Simulation summary

Formula; Symmetry; System; Theory; Remark; Cell volume per atom [Å³/atom]; experiment
ordered GaSb0.25As0.75; Cm, No. 8; -; N12; -; 24; -
TaW7; Immm, No. 71; -; GFN1-xTB (tight binding); -; 17; -
TaNb2WC4; R3m, No. 160; R3m configuration, 10% heteroatomic pairs; DFT (r2SCAN); -; 11; -
W3MoO12; I4mm; +2% biaxial strain in the (110) plane; hybrid DFT (HSE06); -; 14; -
HfPbSi2O8; P3, No. 143; -; DFT (PBEsol); -; 21; -
C5FeO5; C2/c; at 1.5 GPa; PET-OMat-S+D3(BJ) (machine-learned potential); -; 14; C5FeO5 (C2/c) at ambient pressure: volume 16.01 Å³/atom (diffraction)
ZnCu2Al2Se6; P1; -; PET-OMat-S (machine-learned potential); -; 23; -
CoAuSn6; R-3, No. 148; -; HISS; -; 24; -
C2H12N12O4; C2/c, No. 15; P = 3 GPa; rVV10; -; 8; C2H12N12O4 (C2/c) at ambient pressure: volume 9.21 Å³/atom (173 K, diffraction)
Ca3SnGe5P6; Cm; -; DFT (r2SCAN); -; 21; -
TaTi2O6; P-31m, No. 162; P-31m configuration, 67% heteroatomic pairs; MACE-MPA-0 (machine-learned potential); -; 11; -
Pb2HfNbO6; I4mm; -; SevenNet-0 (machine-learned potential); -; 14; -
MnFeHfGa2; I-4m2; -; DFT (r2SCAN); -; 15; -
SnGeSSe3; P3m1; -; BEEF-vdW; -; 27; -
AgNi2IO6; R3, No. 146; (0001) plane strained biaxially by -1%; DFT (PBEsol); not the ground state; 11; -
sulfur; I4/mmm, No. 139; -; DFT (LDA); -; 20; S (Fddd): volume 25.76 Å³/atom (298 K, diffraction)